DFT results

Bi₄GeSe₇ (space group P-3m1) was studied in r2SCAN+D4, where its cell volume per atom equals 28 Å³ per atom.
HoTlTe₂ (space group R-3m) was studied in r2SCAN+rVV10, where its cell volume per atom equals 34 Å³ per atom.
Within r²SCAN, NaSr5GeSe5 (space group P2) is found to have a cell volume per atom of 30 Å³ per atom.
H₆Si₂C₂O₃ (space group C2) was studied in r2SCAN+rVV10, where its cell volume per atom equals 11 Å³ per atom.
Within OFR2, PtPd₃Sb₄ (space group C2/m) is found to have a cell volume per atom of 20 Å³ per atom.
ZrZnK₂Se₃S (space group Cm) was studied in r²SCAN, where its cell volume per atom equals 26 Å³ per atom.
Ga₂CoNb₅ (space group I4/mcm) was studied in r²SCAN, where its cell volume per atom equals 16 Å³ per atom.
Within r2SCANh, WNb₇IrTi₇La₈O₄₈ (space group P1) is found to have a cell volume per atom of 13 Å³ per atom.
Al₆Ba₄O₁₃ (space group I-43m) was studied in r²SCAN, where its cell volume per atom equals 18 Å³ per atom.
Within r²SCAN, MnN (manganese mononitride) (space group P6₃/mmc) is found to have a cell volume per atom of 9 Å³ per atom.
Zn₃Ni₄Ge (space group Im-3m) was studied in r²SCAN, where its cell volume per atom equals 12 Å³ per atom.
Within r2SCANh, Cu16CdGa15Se16S15At (space group P1) is found to have a cell volume per atom of 21 Å³ per atom.
SnHfO₄ (space group P2/m) was studied in r²SCAN, where its cell volume per atom equals 12 Å³ per atom.
Within r2SCAN+rVV10, Si₃O₁₁P₂ (space group P-3c1) is found to have a cell volume per atom of 13 Å³ per atom.
Zr₃Ge₂AsSeS₂ (space group P4/nmm) was studied in r²SCAN, where its cell volume per atom equals 18 Å³ per atom.
ThAl₂SrO₆ (space group P4/mmm) was studied in r²SCAN, where its cell volume per atom equals 11 Å³ per atom.
Sn₂Cd₂As₃P (space group C2) was studied in r2SCAN+rVV10, where its cell volume per atom equals 27 Å³ per atom.
sperrylite (platinum diarsenide) was studied in r²SCAN, where its cell volume per atom equals 18 Å³ per atom. In experiments on it, the volume is 17.70 Å³/atom (diffraction).
BeHgTe₂ (space group P-4m2) was studied in r2SCAN+rVV10, where its cell volume per atom equals 28 Å³ per atom.
Within r2SCAN+rVV10, Al₂BeSiN₄ (space group I-42m) is found to have a cell volume per atom of 9 Å³ per atom.
Within r²SCAN, Nd2Sc13Hf15N30 (space group C2/m) is found to have a cell volume per atom of 12 Å³ per atom.
Within r²SCAN, Ni2IrPt2 (space group R-3m) is found to have a cell volume per atom of 14 Å³ per atom.
Within HSE, GaNaTe₂ (space group I4/mcm) is found to have a cell volume per atom of 29 Å³ per atom.
Within HSE, La₃Bi₉O₂₈N₄ (space group Pmm2) is found to have a cell volume per atom of 15 Å³ per atom.
Within r²SCAN, Co5Pt4 (space group C2/m) is found to have a cell volume per atom of 13 Å³ per atom.
Pr₄Sr₃O₉ (space group C2/m) was studied in r²SCAN, where its cell volume per atom equals 17 Å³ per atom.
Within r²SCAN, Zn₄Er₃Si₄ (space group P-3m1) is found to have a cell volume per atom of 19 Å³ per atom.
ThY₂SiON₄ (space group I4/mcm) was studied in HSEsol, where its cell volume per atom equals 12 Å³ per atom.
H₉O₁₇N₅ (space group P1) was studied in r2SCAN+rVV10, where its cell volume per atom equals 10 Å³ per atom.
ordered InAs₀.₅P₀.₅ (space group I-42d) was studied in HSE, where its cell volume per atom equals 27 Å³ per atom.
LiGaO₂ (lithium gallate) (space group Fd-3m) was studied in r²SCAN, where its cell volume per atom equals 9 Å³ per atom. In the lab, LiGaO2 (Pna21) shows a volume of 10.75 Å³/atom (diffraction).
Within r²SCAN, MgLi₄N₂ (space group P6₃mc) is found to have a cell volume per atom of 9 Å³ per atom.